Simulation summary

Compound & Symmetry & Case & Theory & Remark & Calculated E$_{g}$ [eV] & measured \\
\hline
Sn$_{3}$SSe$_{5}$ & R3, No. 146 & - & rVV10 & - & 0.25 & Sn3SSe5 (alloy, P-3m1): optical gap = 1.41 eV (300 K, piezoreflectance) \\
AlIn2Se2S2 & C2/m & - & HSE03 & - & 0.00 & - \\
Ti$_{3}$Nb$_{3}$C$_{4}$N$_{2}$ & P4mm, No. 99 & - & HISS & - & 0.00 & - \\
Tl$_{2}$PtBr$_{2}$Cl$_{4}$ & I4/mmm, No. 139 & - & HSE06 & - & 2.24 & - \\
K$_{4}$InI$_{3}$Br$_{2}$ & C2/m, No. 12 & uniaxial strain ∥ [010]: +3%, transverse dimensions constant & HSE06 & - & 3.47 & - \\
Rh3PtAl4 & P4/mmm & - & PBEsol+DMFT & - & 0.00 & - \\
NS$_{2}$O & P-1, No. 2 & under an applied pressure of 4 GPa & HSE06+D3(BJ) & - & 2.51 & - \\
Nb$_{4}$C$_{2}$PS & P-6m2, No. 187 & - & LDA & - & 0.00 & - \\
tin ditelluride & Fdd2, No. 43 & keeping the GeTe$_{2}$ lattice & HSE06 & - & 0.96 & - \\
Na$_{2}$PdF$_{6}$ & P-3m1, No. 164 & under an applied pressure of 5 GPa & HSE06 & - & 3.94 & - \\
RbSnAs & P3m1, No. 156 & - & PBEsol & - & 0.32 & - \\
CoMoF$_{6}$ & R-3, No. 148 & - & HSE06 & not the ground state; doubtful & 2.25 & - \\
ordered Sr$_{0.5}$Ba$_{0.5}$Br & R-3m, No. 166 & - & r2SCAN+D3(BJ) & - & 0.00 & - \\
Ta$_{3}$Co$_{3}$Rh$_{2}$ & Amm2, No. 38 & - & HSE06 & - & 0.00 & - \\
NaCdIrH$_{6}$ & F-43m, No. 216 & keeping the NaMgIrH$_{6}$ lattice & RS-DDH & - & 4.99 & - \\
SnPbGe$_{2}$Si$_{8}$ & P1, No. 1 & -1.2% isotropic strain within the (010) plane & r2SCAN & - & 0.33 & - \\